DFT results

Formula; Space group; Case; Theory; Remark; Result; measured
Sn2Fe3Y; #189; -; DFT-PBE; -; largest on-site spin moment 2.300 μB; -
CsP4F13; #82; -; DFT-PBEsol; -; E_form -2.42 eV per atom; -
NiSi2; #225; -2% uniaxial deformation along [111]; GFN1-xTB (tight binding); -; volume 14.9 Å³ per atom; unstrained NiSi2 (Fm-3m): volume = 13.17 Å³/atom (diffraction)
AlBN2; #156; -2% (0001) biaxial strain; DFT (LDA); -; average electron effective mass 0.49 m_e; -
tetragonal CsO2; -; -; DFT (LDA); without LO-TO splitting; maximum zone-center phonon frequency (no LO-TO splitting) 1204 cm^-1; highest zone-centre phonon = 1137 cm⁻¹ (300 K, Raman)
Zn5Cd3S8; #156; uniaxial strain ∥ [1-100]: +3%, transverse dimensions constant; HSEsol; -; calculated energy band gap 2.17 eV; -
Ge3Si; #12; -2% (001) biaxial strain; DFT-PBEsol; -; volume 21.6 Å³ per atom; -
CuPd3; #65; biaxially strained by +1.6% in the (001) plane, cell otherwise fixed; MEAM (force field); -; "total energy per atom referenced to zero strain 8.424 meV/atom; average in-plane stress (tensile positive) 5.816 GPa"; -